{"compound": "CoAsO4", "space_group": "Pnc2, No. 30", "method": "rev-vdW-DF2", "energy of formation [eV/atom]": -1.25}
{"compound": "TaAu2", "space_group": "Immm", "method": "vdW-DF3-opt1", "volume [Å³/atom]": 17.0}
{"compound": "HfTaCN", "space_group": "P3m1, No. 156", "system": "in the HfMoCN lattice", "method": "r²SCAN", "mean distance to the nearest neighbour [Å]": 2.218, "mean distance from the Ta site to its 6 nearest neighbours [Å]": 2.230}
{"compound": "SnNb2O6", "space_group": "C2/c", "system": "-3.6% uniaxial strain along [100], other dimensions held", "method": "r²SCAN", "mean distance to the nearest neighbour [Å]": 1.903, "shortest distance from O to its first shell of neighbours [Å]": 1.835, "longest distance from O to its first shell of neighbours [Å]": 2.220}
{"compound": "C10H20N6NiO8S2", "space_group": "P-1", "system": "at 0.5 GPa", "method": "rVV10", "remark": "without LO-TO splitting", "top optical phonon [cm-1]": 3223}
{"compound": "PtCo3Al4", "space_group": "Im-3m, No. 229", "method": "GGA-PBEsol", "remark": "without LO-TO splitting", "top optical phonon [cm-1]": 398}
{"compound": "WO2", "space_group": "R3m, No. 160", "method": "r2SCAN+D3(BJ)", "elastic constant C33 [GPa]": 59.66, "elastic constant C44 [GPa]": 14.29, "Poisson's ratio (Hill average)": 0.257}
{"compound": "Fe3Al2Ge", "space_group": "P-3m1, No. 164", "system": "in the Fe3Al2Si lattice", "method": "r²SCAN", "density of states within about 0.2 eV of the Fermi level [states/eV per atom]": 0.766}
{"compound": "Mg2SnTe4", "space_group": "I-42m, No. 121", "method": "WC", "remark": "doubtful", "mean electron mass [m_e]": 0.21}
{"compound": "Mn2TiS4", "space_group": "Cm, No. 8", "system": "(001) in-plane biaxial strain of +0.8%", "method": "r²SCAN", "net moment [μB/atom]": 1.43}
{"compound": "Ga4Se3S", "space_group": "P6_3mc, No. 186", "method": "MACE-MPA-0+D3(BJ) (machine-learned potential)", "energy of formation [eV/atom]": -0.63}
{"compound": "Ti3IrCo2", "space_group": "P-3m1, No. 164", "system": "under uniaxial strain of +3% in the [1-100] direction", "method": "GGA-PBEsol", "volume [Å³/atom]": 13.5}
{"compound": "Y2ScIrIn3Sn2", "space_group": "Amm2, No. 38", "method": "r2SCAN+D3(BJ)", "volume [Å³/atom]": 23.1}
{"compound": "Y2H2BrI3", "space_group": "P-3m1, No. 164", "system": "P-3m1-type order, 20% pairs of dissimilar atoms", "method": "rev-vdW-DF2", "volume [Å³/atom]": 25.2}
{"compound": "Mg2SnS4", "space_group": "I-42m, No. 121", "method": "r²SCAN", "calculated smallest direct gap [eV]": 2.990, "lab value": "Mg2SnS4 (orthorhombic, Pnma): band gap = 2.05 eV (approximate)"}
{"compound": "La2Ni2O5", "space_group": "C2/c, No. 15", "system": "under 2 GPa pressure", "method": "r²SCAN", "longest distance from La to its first shell of neighbours [Å]": 2.998, "change in volume [%]": -1.433}
{"compound": "C32H22CuN8O4S4", "space_group": "P1", "system": "at 4 GPa", "method": "PET-OMat-S+D3(BJ) (machine-learned potential)", "volume [Å³/atom]": 9.3, "lab value": "C32H22CuN8O4S4 (P1) at ambient pressure: volume = 11.68 Å³/atom (293 K, diffraction)"}
{"compound": "Zr3S2Se2Te2", "space_group": "P3m1, No. 156", "system": "P3m1-type order, 18% pairs of dissimilar atoms", "method": "r2SCAN+D3(BJ)", "volume [Å³/atom]": 27.0}
{"compound": "CaZrN2", "space_group": "P4/nmm, No. 129", "method": "HSE", "onset of strong absorption (10 per μm) [eV]": 3.974, "reflectance at 589 nm [%]": 18.32, "refractive index at 589 nm": 2.497, "extinction coefficient at 589 nm": 0.000, "refractive index at 193 nm": 2.351, "extinction coefficient at 193 nm": 1.298}
{"compound": "NbRu5Ge4", "space_group": "P4/mmm", "method": "r²SCAN", "energy of formation [eV/atom]": -0.24}
{"compound": "rock-salt ScN", "system": "(001) in-plane biaxial strain of +1%", "method": "DFT-LDA", "density of states within about 0.2 eV of the Fermi level [states/eV per atom]": 0.033, "energy relative to the unstrained cell [meV/atom]": 3.150, "mean in-plane stress, positive in tension [GPa]": 4.893}
{"compound": "InPS2Se2", "space_group": "P1, No. 1", "method": "AFQMC", "cohesive energy [eV/atom]": 3.305}
{"compound": "MgAgAlSe3", "space_group": "Cm", "method": "PET-OMat-S+D3(BJ) (machine-learned potential)", "shear modulus (Hill average) [GPa]": 14.04, "Young's modulus (Hill average) [GPa]": 38.80, "Poisson's ratio (Hill average)": 0.382, "longitudinal speed of sound in a polycrystal [km/s]": 4.083, "transverse speed of sound in a polycrystal [km/s]": 1.782, "elastic Debye temperature [K]": 205.5}
{"compound": "Mg3Hg3Se2Te4", "space_group": "P3m1, No. 156", "method": "TASK", "hole mass (harmonic mean over directions) [m_e]": 0.236}